First-principles data

Pb4Ta2O9 (space group P63/m) by r²SCAN -> average volume per atom 16.2 Å³ per atom
GeSiVW (space group No. 25) by HSE06 (remark: doubtful: it includes the strain energy of another functional's geometry) -> ΔHf -0.06 eV/atom
Sc3RhNi2 (space group P4/mmm) by PBEsol (remark: without LO-TO splitting) -> highest optical phonon frequency at Γ 288 1/cm
ordered Ni2Sn0.5Si0.5O4 (space group No. 216), 4 GPa by r2SCAN+rVV10 -> average volume per atom 9.9 Å³ per atom
Ca2S3Sc (space group No. 164), in the unit cell of Ca2YS3 by PBEsol -> lowest zone-centre optic mode frequency (negative when imaginary) 122.8 1/cm
CSe2 (space group C2/c) by HSE06+D3(BJ) -> lowest zone-centre optic mode frequency (negative when imaginary) 42.53 1/cm
InSc3Se6Tl2 (space group No. 12) by MS0 (remark: doubtful) -> electron band mass 1.24 m0
NiP2Ta (space group No. 194) by PBEsol -> single-crystal elastic constant C33 389.5 GPa, single-crystal elastic constant C44 149.0 GPa, VRH Poisson's ratio 0.267, longitudinal wave speed cL in a polycrystal 6.197 km s⁻¹, polycrystalline transverse sound velocity 3.494 km s⁻¹, Debye temperature (elastic) 483.8 K
B33 NiTi (space group Cmcm) by LDA -> average volume per atom 12.8 Å³ per atom [experiment: NiTi (P21/m): volume 13.64 Å³/atom (diffraction)]
InO4Ta (space group No. 216) by vdW-DF2 -> lowest zone-centre optic mode frequency (negative when imaginary) -63.56 1/cm
ordered Sn0.375Si0.125Ge0.5 (space group No. 8), under uniaxial strain of +1.5% in the [001] direction by PET-OMat-S (machine-learned potential) -> average volume per atom 28.3 Å³ per atom
Be3Te4Zn (space group No. 215) by GFN1-xTB (tight binding) (remark: without LO-TO splitting) -> highest optical phonon frequency at Γ 621 1/cm
CsK5Bi2 (space group P3m1) by PET-MAD-S 1.6 (machine-learned potential) -> lowest zone-centre optic mode frequency (negative when imaginary) 28.98 1/cm
Al2AuCuSe4 (space group No. 82) by r²SCAN -> electron band mass 0.13 m0
CaMg3Se4 (space group No. 8) by PBEsol -> total (electronic + ionic) dielectric constant 7.4
Cu2IrAg (space group Pmmm) by r²SCAN -> electron-phonon coupling parameter 0.533, electron mean free path at 300 K 5.114 nm
CSiW2 (space group No. 31) by r2SCAN+SOC -> average DOS within approximately ±0.2 eV of the Fermi level 0.452 states/eV per atom
Al3Hf2MnTi (space group No. 183) by r2SCAN+rVV10 (remark: doubtful) -> magnetic moment per atom 0.31 μ_B/atom
GaInSe2 (space group R3m) by r²SCAN -> average volume per atom 25.0 Å³ per atom
Bi3In4Se (space group No. 121) by r²SCAN -> average DOS within approximately ±0.4 eV of the Fermi level 0.259 states/eV per atom, maximum zone-centre vibrational frequency of the computational cell 144.9 1/cm
Br6Ga2Pb (space group No. 146) by PET-OMat-S+D3(BJ) (machine-learned potential) (remark: without LO-TO splitting) -> highest optical phonon frequency at Γ 304 1/cm
HfInNb3Pd (space group No. 1) by PET-MAD-S 1.6 (machine-learned potential) -> average volume per atom 18.5 Å³ per atom
CuIn2LiSe4 (space group No. 121) by HSE06 -> calculated bandgap energy 1.36 eV [experiment: CuIn2LiSe4 (alloy, I-42d): band gap 1.5 eV]
Cu2Ge4NbV (space group No. 99) by OFR2 (remark: doubtful: it includes the strain energy of another functional's geometry) -> ΔHf -0.19 eV/atom